According to HSE06@PBE, argutite (germanium dioxide) has a computed VBM–CBM gap of 3.42 eV. When it is measured, the band gap is 4.68 eV (rutile, 10 K, optical absorption).

According to rVV10, a two-dimensional crystal of ordered GaTe0.5Se0.5 (R3m) (2 layers) has a computed VBM–CBM gap of 0.63 eV. Experimentally, GaTe0.5Se0.5 (alloy, monoclinic, C2/m) has a band gap of 1.8 eV (nanostructure, photoluminescence).

At the r2SCAN meta-GGA level, ordered CaSe0.75S0.25 (Pm-3m) shows a computed VBM–CBM gap of 2.60 eV.

At the DFT-LDA level, the (110) surface of cubic BAs (F-43m) (10.2 Å film) shows a computed VBM–CBM gap of 0.48 eV. Measurements on BAs (cubic, F-43m) find a band gap of 2.1 eV (single crystal, (110) face, approximate, interior of cleaved surface, p-type, possible tip-induced band bending, scanning tunnelling spectroscopy).

According to vdW-DF-C09, a two-dimensional crystal of ordered Sn0.5Si0.5STe0.5Se0.5 has a computed VBM–CBM gap of 0.00 eV.

At the GW (G₀W₀@PBEsol) level, CuAu-ordered GaAs0.5P0.5 shows a computed VBM–CBM gap of 1.54 eV. In the lab, GaAs0.5P0.5 (alloy, F-43m) shows a band gap of 2.05 eV.

According to r2SCAN meta-GGA, the (100) surface of HfSnO4 (Cmmm) (6.8 Å film) has a computed VBM–CBM gap of 2.37 eV.

At the vdW-DF-C09 level, MnFeNi (P3m1) shows a computed VBM–CBM gap of 0.00 eV.

At the HSE06@PBE level, a two-dimensional crystal of ordered MoS1.5Se0.5 (C2/m) (1 layer) shows a computed VBM–CBM gap of 2.23 eV. As measured, MoS1.5Se0.5 (alloy, P63/mmc) has an optical gap of 1.79 eV (1 layer, photoluminescence).

According to GGA-PBEsol, the (110) surface of rock salt potassium hydride (4.0 Å film) has a computed VBM–CBM gap of 2.55 eV.

At the HSE06 hybrid DFT level, ordered Cd0.5Hg1.5PbS1.5Se1.5 (P31m) shows a computed VBM–CBM gap of 0.20 eV.

According to HSE06@PBE, magnesium bromide (C2/m) has a computed VBM–CBM gap of 5.55 eV. In the lab, MgBr2 (P-3m1) shows a band gap of 8.2 eV.

At the HSEsol level, hexagonal tungsten disilicide (P6222) shows a computed VBM–CBM gap of 0.49 eV. In experiments on WSi2 (hexagonal, P6222), the band gap is 0.4 eV (film, thermal gap from intrinsic region above 800 K, metastable phase, sheet resistivity vs temperature).

According to r2SCAN meta-GGA, the (100) surface of Al2NP (P-4m2) (16.0 Å film) has a computed VBM–CBM gap of 1.02 eV.

At the GGA-PBEsol level, the (001) surface of ZrAs2 (Pnma) (13.5 Å film) shows a computed VBM–CBM gap of 0.00 eV.

According to PBEsol0, TaPO5 (C2/c) has a computed VBM–CBM gap of 5.89 eV.

At the GGA-PBEsol level, the (111) surface of L12 HfRh3 (6.7 Å film) shows a computed VBM–CBM gap of 0.00 eV. Measurements on bulk HfRh3 (Cu3Au type, Pm-3m) find a band gap of 0 eV (a metal, no gap).

According to r2SCAN meta-GGA, the (111) surface of NiSi2 (Fm-3m) (12.6 Å film) has a computed VBM–CBM gap of 0.00 eV.

According to GLLB-SC, a sheet of MoSeTe (P-3m1) (1 layer) has a computed VBM–CBM gap of 1.95 eV.

At the GGA-PBE level, Na2TaNbO6 (R3) shows a computed VBM–CBM gap of 2.72 eV.

According to r2SCAN meta-GGA, ZnCdO2 (P4/mmm) (remark: doubtful: so small a gap may close between the k-points) has a computed VBM–CBM gap of 0.02 eV.

At the r2SCAN meta-GGA level, the (010) surface of TaAl (Cmmm) (6.3 Å film) shows a computed VBM–CBM gap of 0.00 eV. In the lab, bulk TaAl (phase not stated) shows a band gap of 0 eV (metallic, no gap).

According to GW (G₀W₀@PBE), hafnium disulfide (C2/m) has a computed VBM–CBM gap of 1.65 eV. Experimentally, HfS2 (1T, CdI2-type, P-3m1) has a band gap of 1.99 eV (300 K, optical absorption).

According to GGA-PBEsol, HPbOBr (Pnma) has a computed VBM–CBM gap of 3.00 eV.

According to DFT-LDA, the (111) surface of Be3Mn (Pm-3m) (11.2 Å film) has a computed VBM–CBM gap of 0.00 eV.

According to PBE+rVV10L+U, monoclinic beta-molybdenum trioxide has a computed VBM–CBM gap of 1.97 eV. As measured, MoO3 (Pnma) has a band gap of 2.9 eV (crystalline).

According to HSE06 hybrid DFT, the (11-20) surface of InSc2N3 (P3m1) (5.2 Å film) has a computed VBM–CBM gap of 1.95 eV.

At the revPBE level, the (0001) surface of Zr3N2 (R-3c) (10.4 Å film) shows a computed VBM–CBM gap of 0.00 eV.

According to r2SCAN meta-GGA, the (110) surface of cubic aluminum phosphide (5.8 Å film) has a computed VBM–CBM gap of 0.67 eV. Measurements on bulk AlP (zincblende, F-43m) find a band gap of 2.45 eV (298 K, indirect).

At the MS2 level, a two-dimensional crystal of hexagonal graphite (carbon) (2 layers) shows a computed VBM–CBM gap of 0.00 eV. Measurements on C (P63/mmc) find a band gap of 0.0 eV (film, 1 layer, electrical transport in field-effect transistors).

At the HSE06@PBE level, KYSO (P2/m) shows a computed VBM–CBM gap of 3.38 eV.

At the GGA-PBE level, AlIn2N3 (Cmc21) shows a computed VBM–CBM gap of 1.01 eV.